Computed values

## perovskite VYO3 (No. 62)
r2SCAN+rVV10 results
computed band gap: 0.23 eV
lab value: optical gap = 1.6 eV (at a low temperature, by spectroscopic ellipsometry, on a single crystal)

## trigonal Hf5Na4O12 (No. 164)
r2SCAN results
magnetic moment: 0.00 μB/atom

## tetragonal In3Y6O2 (No. 139)
r2SCAN results
formation energy: -1.49 eV/atom

## AlTi3C2 MAX phase
r2SCAN results
share of the positive part of the expansion at 300 K that modes with a negative Grüneisen parameter cancel, by r2SCAN: 0.00 %
mean linear thermal expansion at 300 K in the full quasi-harmonic approximation by r2SCAN: 6.6 10⁻⁶/K
lab value: linear thermal expansion coefficient = 9 10⁻⁶/K (polycrystal, 298 to 1473 K)

## orthorhombic Ta3Zr5Ba3LiO21 (No. 36)
r2SCAN results
density: 6.25 g/cm³
energy above competing phases: 42 meV/atom
cohesive energy: 7.05 eV/atom

## monoclinic CrP2O7(0 1 1) (No. 4)
r2SCAN results
remark: may be polar
surface energy: 0.72 J/m2

## orthorhombic In2BiSe4 (No. 74)
r2SCAN+rVV10 results
formation energy: -0.51 eV/atom

## monoclinic FeSbSe (No. 14)
strained cells' stresses (r2SCAN+rVV10) results
longitudinal modulus, as AMSET was given it: 248 GPa